Formula	Space group	Case	experiment	Functional	Remark	Result
monoclinic Sr₂HgO₂Br₂	C2/m	point defect Zn_Hg, 1 of 4 replaced	-	HSE06	-	substitution energy -1.53 eV
La2RhSn4	Amm2	(110) surface, 6.5 Å film	-	HSE12s	-	density of states within about 0.2 eV of the Fermi level 0.276 states/eV per atom
hexagonal ordered W₀.₅Mo₀.₅Ge	P-6m2	(11-20) surface, film thickness 9.5 Å	-	r²SCAN	-	density of states within about 0.2 eV of the Fermi level 0.463 states/eV per atom
orthorhombic Cu₃PS₂Se₂	Pmn2₁	point defect Bi_Se (site 1 of 2), 1 of 8 replaced	-	ωB97X	doubtful: the run may have ended in a false, metastable or unconverged electronic or spin state	theoretical widest gap near the Fermi level 1.188 eV; theoretical gap between filled and empty levels 0.000 eV; net spin moment of the cell 0.250 μB; largest spin moment on one atom 0.097 μB
rhombohedral In₅NP₃As	R3m	-	-	r²SCAN	-	lattice constant a 4.081 Å; lattice constant c 50.18 Å; density 5.202 g/cm³; mean distance to the nearest neighbour 2.448 Å; shortest distance between two atoms 2.171 Å
HfVS2Se2	Pm	sheet, 1 layer	-	HISS	-	theoretical band gap 0.00 eV
Po	Pm-3m	(311) surface, 11.9 Å film	-	PBEsol	-	work function 4.54 eV
rhombohedral GaF₃	-	-	volume = 11.77 Å³/atom (293 K, diffraction)	r²SCAN	-	volume 11.5 Å³ per atom
tetragonal HfPd₅In₄	P4/mmm	(110) surface, film thickness 7.0 Å	-	BEEF-vdW	-	theoretical band gap 0.00 eV
monoclinic CsNbP₂O₈	C2/m	point defect Cl_O (site 3 of 3), 1 of 24 replaced	-	PBEsol	-	net spin moment of the cell 1 μB; largest spin moment on one atom 0.311 μB
monoclinic MgZn₇SeTe₇	Cm	neutral point defect Teᵢ, pure-element reservoirs, 32-atom supercell	-	OFR2	doubtful: it includes the strain energy of another functional's geometry	defect formation energy 2.28 eV
tetragonal Ga₄Fe₄N	I4/mmm	-	-	r²SCAN	doubtful: it includes the strain energy of another functional's geometry	energy of formation 0.33 eV per atom
tetragonal RuPt₁₄Pd	P4/mmm	neutral point defect V_Pt (site 5 of 5), cell size N_atoms = 32	-	r²SCAN	-	density of states within about 0.4 eV of the Fermi level 1.359 states/eV per atom
trigonal La₂Pd₆B	P-3m1	(0001) surface, film thickness 5.3 Å	-	HSE06	-	density of states within about 0.2 eV of the Fermi level 0.295 states/eV per atom
cubic HfRuCoAl	F-43m	point defect Ga_Al, 1 of 8 replaced	-	LDA	doubtful: it includes the strain energy of another functional's geometry	substitution energy 0.43 eV
orthorhombic BaCaCdSb₂	Cmc2₁	-	-	r2SCAN+D3(BJ)-ATM	-	mean electron mass 0.29 electron masses
orthorhombic MnCo₂Ni₄Pt	Fmm2	-	-	MGGAC	-	net moment 1.35 μB per atom
triclinic InClBr₂	P1	2D form, 1 layer thick	-	rVV10	-	theoretical band gap 2.80 eV
VWPd4	P4/mmm	(110) surface, 7.7 Å film	-	N12	-	work function 4.30 eV
monoclinic HfBr₂I₂	P2/c	neutral point defect V_Hf, pure-element reservoirs, 30-atom supercell	-	r2SCAN+D3(BJ)	-	defect formation energy 8.21 eV
monoclinic Ag₂HgGeSe₂Te₂	C2	-	-	HSE06	-	theoretical widest gap near the Fermi level 0.442 eV; theoretical gap between filled and empty levels 0.442 eV
Ti6HfCN6	R3m	-	-	PET-OMat-S (machine-learned potential)	-	shear modulus (Hill average) 158.7 GPa; Young's modulus (Hill average) 396.3 GPa; elastic constant C11 469.6 GPa; elastic constant C12 157.0 GPa; elastic constant C13 164.6 GPa; elastic constant C33 451.4 GPa
rhombohedral B₄P₂AsSb	R3m	neutral point defect V_P (site 2 of 2), pure-element reservoirs, 72-atom supercell	-	MACE-MPA-0 (machine-learned potential)	-	defect formation energy 3.64 eV
tetragonal Cs₂HgSnTe₄	I-42m	(100) surface, film thickness 9.0 Å	-	r2SCAN+D3(BJ)	-	ionization potential 5.32 eV
monoclinic Sr₃STeSe	P2/m	-	-	r²SCAN	-	hole mass (harmonic mean over directions) 0.472 m_e; shear modulus (Hill average) 28.00 GPa; Young's modulus (Hill average) 68.94 GPa; Poisson's ratio (Hill average) 0.231; longitudinal speed of sound in a polycrystal 4.300 km/s; transverse speed of sound in a polycrystal 2.543 km/s
orthorhombic CaCd₃O₂S₂	Pmm2	-	-	PBEsol	-	energy of formation -1.25 eV per atom
monoclinic Sr₂ZnNBi	P2₁/m	-	-	HISS	-	theoretical smallest direct gap 0.973 eV; hole mass (harmonic mean over directions) 0.146 m_e
hexagonal NiGe	P6/mmm	(10-10) surface, film thickness 5.7 Å	-	r²SCAN	-	mean distance to the nearest neighbour 2.398 Å; distance between the film's outermost nuclei 4.271 Å; shortest distance between two atoms 2.337 Å
monoclinic BeMg₂Te₂Se	Cm	-	-	HSE06	-	hole mass (harmonic mean over directions) 0.474 m_e
monoclinic Mg₃ZnS₂Se₂	Pm	-	-	PBEsol	-	density 3.207 g/cm³; mean distance to the nearest neighbour 2.424 Å; lattice constant a 5.688 Å; lattice constant b 4.024 Å; lattice constant c 8.151 Å; β of the conventional cell 90.17 °
Sn₃S₄Se₂	-	neutral point defect V_Se in a sheet, cell size N_atoms = 27	-	HSE06@PBE	doubtful	electron affinity 4.74 eV
tetragonal NbMo₁₁Al₄	I-42m	neutral point defect Nb_Mo (site 1 of 3), pure-element reservoirs, 32-atom supercell	-	SOGGA11	doubtful: it includes the strain energy of another functional's geometry	defect formation energy -0.08 eV